DFT results

[PBE+D3(BJ)] ZrHf₃S₅Se₃ (Pm), P_{S} defect (site 3 of 5), 1/10 substitution: ΔE_sub = 2.47 eV
[DFT-LDA] Ti₄Si₃Ge (P2/m), neutral V_{Ti} defect (site 2 of 2), 32 atoms per supercell: N(E) within ~0.4 eV of E_F = 0.633 states/eV per atom
[rev-vdW-DF2] Zn (zinc metal), slab cut parallel to the (101̄0) plane, approximately 11 Å thick, with Mg on the outermost Zn sites: N(E) within ~0.2 eV of E_F = 0.320 states/eV per atom
[DFT (PBEsol)] Sr2PbO4-type dicadmium stannate, neutral V_{O} defect (4-fold site), 28 atoms per supercell: calculated occupied-unoccupied gap = 0.106 eV
[DFT (PBE)] HfNbVTiO8 (Pmmm) (remark: doubtful: it includes the strain energy of another functional's geometry): E_form = -2.80 eV per atom
[RPBE] SnCuAs₂ (I4̄2d), (110) facet, 6.2 Å thin film: calculated E_g = 0.00 eV
[r²SCAN+D4] Ga8Te2SeS5 (P3m1) (remark: doubtful: it includes the strain energy of another functional's geometry): E_form = -0.65 eV per atom
[DFT (PBE)] Ti₅C₂N₃ (C2/m), (100) facet, 4.4 Å thin film: E_surf = 4.03 J m⁻²
[DFT (PBE)] GaInN₂ (R3̄m), (101̄0) facet, 4.6 Å thin film: calculated E_g = 0.00 eV; vs experimental value: In0.5Ga0.5N (alloy, wurtzite, P63mc): band gap = 1.75 eV (film, 295 K, optical absorption)
[DFT (PBE)] rock-salt HfC (Fm-3m), (110) surface, 9.9 Å film: E_surf = 3.58 J m⁻²; vs experimental value: HfC (phase not stated): mean surface energy = 2.13 J/m² (1723 K, multiphase equilibrium)
[DFT (PBE)] Al₂NiCo (P4/mmm), (110) facet, 8.0 Å thin film: electron work function = 4.82 eV
[DFT-LDA] HgPdCs₂I₃Cl₃ (Fmm2): calculated E_g = 1.31 eV
[MACE-MPA-0 (machine-learned potential)] Ga₄InAs₃Sb₂ (Cm): cell volume per atom = 27.3 A^3/atom
[DFT-LDA] MnP, (001) film, about 9 Å thick (remark: doubtful: a missing or small moment may come from starting with too little spin, or none): electron work function = 5.24 eV
[RPBE] 4H-germanium, P_{Ge} defect (site 1 of 2), with 3.12% phosphorus: calculated occupied-unoccupied gap = 0.000 eV
[DFT-LDA] Ga₅As₂Sb₃, slab cut parallel to the (100) plane, ~8 Å thick ({110} of the parent cubic lattice), outermost As replaced by P: EA = 4.21 eV